First-principles data

When CsCl-type FeV is calculated with HLE17 (remark: doubtful), the total magnetic moment per atom is 0.06 μ_B/atom. In the lab, it shows a saturation moment per atom of 0.41 μB (saturation magnetisation). We ran DFT (r2SCAN) on NiAgCu3 (R3m) and found that its total magnetic moment per atom is 0.08 μ_B/atom. When Fe2Pt (Fd-3m) is calculated with DFT (r2SCAN), the total magnetic moment per atom is 1.99 μ_B/atom. When Pb2Fe2OS2F2 (I4/mmm) ((001) biaxial strain, ε∥ = -3%, ε⊥ = 0) is calculated with r²SCAN+rVV10, the total magnetic moment per atom is 0.89 μ_B/atom. We ran optB86b-vdW on MnGaO3 (P63/mmc) and found that its total magnetic moment per atom is 0.80 μ_B/atom. We ran r²SCAN+rVV10 on MgCdCo2O4 (R3m) (remark: not the ground state) and found that its total magnetic moment per atom is 0.75 μ_B/atom. When LiNi3 (Pm-3m) is calculated with DFT (r2SCAN), the total magnetic moment per atom is 0.40 μ_B/atom. When MnNi7 (Fm-3m) is calculated with TM, the total magnetic moment per atom is 0.99 μ_B/atom. We ran r²SCAN+D3(BJ) on PbMnBr2I2 (C2/m) (on the lattice of PbCdBr2I2) and found that its total magnetic moment per atom is 0.83 μ_B/atom. When WTi2S5Te (P3m1) is calculated with r²SCAN+D3(BJ), the total magnetic moment per atom is 0.01 μ_B/atom. We ran TASK on TaV2MoSe6 (R3) (P = 5 GPa) (remark: doubtful) and found that its total magnetic moment per atom is 0.30 μ_B/atom. We ran rev-vdW-DF2 on Fe6Ni3SiGe2 (Imm2) and found that its total magnetic moment per atom is 1.19 μ_B/atom. When Eu3Bi2 (P-3m1) is calculated with DFT-PBEsol, the total magnetic moment per atom is 4.20 μ_B/atom. We ran hybrid DFT (HSE06) on Pb2NiN2 (Fmmm) and found that its total magnetic moment per atom is 0.00 μ_B/atom. We ran vdW-DF-C09 on FeB (Cmcm) and found that its total magnetic moment per atom is 0.73 μ_B/atom. In the lab, FeB (FeB type, Pnma) shows a saturation moment per atom of 0.56 μB (bulk magnetic measurements). We ran DFT-PBEsol on ordered Co2Si0.5Ge0.5 (Imma) and found that its total magnetic moment per atom is 0.56 μ_B/atom. When HfMnRu2 (P4/mmm) (in the NbMnRu2 lattice) is calculated with DFT-PBEsol, the total magnetic moment per atom is 0.82 μ_B/atom. We ran TM on Y2TiIn2 (Immm) and found that its total magnetic moment per atom is 0.36 μ_B/atom. When MnRh2Ga (Fm-3m) is calculated with DFT (LDA), the total magnetic moment per atom is 1.01 μ_B/atom. We ran MS-B86bl on FeSb2 (I4/mcm) and found that its total magnetic moment per atom is 0.81 μ_B/atom. We ran DFT-PBEsol on FeSnF6 (R-3) and found that its total magnetic moment per atom is 0.51 μ_B/atom. When Co2PdPt5 (I4/mmm) (+2.4% uniaxial strain along [001], other dimensions held) is calculated with AM05, the total magnetic moment per atom is 0.75 μ_B/atom. When NaRhF6 (R-3) (-1.6% biaxial strain in the (0001) plane) is calculated with r²SCAN+D3(BJ), the total magnetic moment per atom is 0.25 μ_B/atom. We ran LAK on MnGaSn (I4mm) (+1.5% (001) biaxial strain) and found that its total magnetic moment per atom is 0.00 μ_B/atom. We ran DFT (LDA) on RuPtCoNi5 (P4/mmm) and found that its total magnetic moment per atom is 0.42 μ_B/atom. We ran DFT (LDA) on MoN2F4 (P-1) (+1.6% uniaxial strain along [100], other dimensions held) and found that its total magnetic moment per atom is 0.29 μ_B/atom. We ran hybrid DFT (HSE06) on RbCoF6 (R-3m) (on the lattice of RbIrF6) and found that its total magnetic moment per atom is 0.25 μ_B/atom. We ran DFT-PBEsol on AcCuTeO6 (P312) (+2.4% shear strain between [11-20] and [0001]) and found that its total magnetic moment per atom is 0.22 μ_B/atom. When TiFe2Al (Fm-3m) is calculated with rSCAN, the total magnetic moment per atom is 0.24 μ_B/atom. Experimentally, TiFe2Al (phase not stated) has a saturation moment per atom of 0.0275 μB (4.2 K). When MnCo2Pt (P4/mmm) is calculated with hybrid DFT (HSE06), the total magnetic moment per atom is 2.13 μ_B/atom. We ran RS-DDH on Gd4O4SeS (C2/m) and found that its total magnetic moment per atom is 2.80 μ_B/atom. When CuBi2VO6 (C2/m) (in the CuBi2MnO6 lattice) is calculated with HISS (remark: doubtful: a control may not isolate what it is meant to, or may not be quite as described), the total magnetic moment per atom is 0.20 μ_B/atom.